1. sodium manganese trichloride in R-3, #148: GGA-PBEsol volume 22.7 Å³/atom; vs measured: volume = 23.36 Å³/atom (diffraction)
2. InAl3P2Sb2 in Cmm2, Si substituting for Sb, 1 in 8: HSE06 hybrid DFT calculated widest gap near the Fermi level 0.751 eV, calculated gap between filled and empty levels 0.000 eV
3. silver gallium bismuth sulfide (Ag3GaBi3S8) in R-3m, #166: r2SCAN meta-GGA lattice constant a 7.835 Å, lattice constant c 18.89 Å
4. Ta4CN in C2/m, #12, (010)-oriented surface, film thickness 4.6 Å: HISS (remark: doubtful: it includes the strain energy of another functional's geometry) surface energy 3.55 J/m2
5. RbBS3 in P21/c, (001) surface, 8.4 Å film: HSE06 hybrid DFT ionization energy 5.38 eV
6. Pd2Ge2S4TeSe in Cm, #8: rev-vdW-DF2 hole mass (harmonic mean over directions) 0.949 m_e, energy of mixing from PdGeS2Se and PdGeS2Te in the C2/m structure 2.243 meV/atom
7. neptunium diarsenide in P4/nmm, #129, (100)-oriented surface, film thickness 3.9 Å: HSE06 hybrid DFT calculated band gap 0.00 eV
8. intermetallic Ta2W3 in P4/mmm, #123, (110)-oriented surface, film thickness 9.0 Å: GGA-PBEsol work function 4.79 eV